Calculated properties

[HSE06+D3] MgMoF6 [C2/m]: volume per atom = 12.9 Å³/atom
[DFT (PBEsol)] ordered Ge0.5Si0.5O2 [Pc]: volume per atom = 15.5 Å³/atom
[PET-OMat-S (machine-learned potential)] Rh2WO6 [P4_2/mnm]: volume per atom = 11.1 Å³/atom
[DFT (PBEsol)] Co2Pt2Ni3 [C2/m]: volume per atom = 12.1 Å³/atom
[r2SCAN+D3(BJ)-ATM] HfGaAl [P4/nmm]: volume per atom = 17.1 Å³/atom
[HSE06 hybrid DFT] CaMgF4 [I41md]: volume per atom = 13.4 Å³/atom
[MACE-MPA-0 (machine-learned potential)] Fe5B2Ge [I4/mcm]: volume per atom = 10.1 Å³/atom
[DFT (PBEsol)] Ti3MoRu2 [P4/mmm]: volume per atom = 14.5 Å³/atom
[PET-OMat-S (machine-learned potential)] Sn2Ge3SeTe4 [Imm2]: volume per atom = 29.5 Å³/atom
[HSE06+D3] YSI [Pmmn]: volume per atom = 35.0 Å³/atom
[MACE-MPA-0 (machine-learned potential)] ScAgSnS3 [Cmcm]: volume per atom = 23.2 Å³/atom
[EAM (force field)] Fe5Co6Al [Immm]: volume per atom = 11.6 Å³/atom
[r2SCAN meta-GGA] Sc2Mn2PbSi [Imma]: volume per atom = 19.6 Å³/atom
[DFT (PBEsol)] Ta8Ni [I4/mmm]: volume per atom = 16.9 Å³/atom
[EAM (force field)] CoPtCu4 [P-3m1]: volume per atom = 12.1 Å³/atom
[PET-OMAD-S (machine-learned potential)] W3SiGe5 [C2]: volume per atom = 14.6 Å³/atom
[BEEF-vdW] Cd4Zr3ScBi4 [I-42m]: volume per atom = 26.5 Å³/atom
[DFT (PBEsol)] InAu2SnBi [C2/m]: volume per atom = 24.6 Å³/atom
[DFT (PBEsol)] YSc4Pd5 [P4/mmm]: volume per atom = 18.1 Å³/atom
[SCAN+rVV10] TaSe2 [R-3m]: volume per atom = 22.5 Å³/atom [measured: TaSe2 (P63/mmc): volume = 21.58 Å³/atom (diffraction)]
[r2SCAN meta-GGA] Ca4ZnCdSi2 [P4/mmm]: volume per atom = 24.2 Å³/atom
[MACE-MPA-0 (machine-learned potential)] K2PdCdHgCl8 [Cm]: volume per atom = 29.4 Å³/atom
[MACE-MPA-0+D3(BJ) (machine-learned potential)] GaSiO3 [P-31m]: volume per atom = 11.6 Å³/atom
[DFT-LDA] InAl5Sb6 [Pm]: volume per atom = 29.2 Å³/atom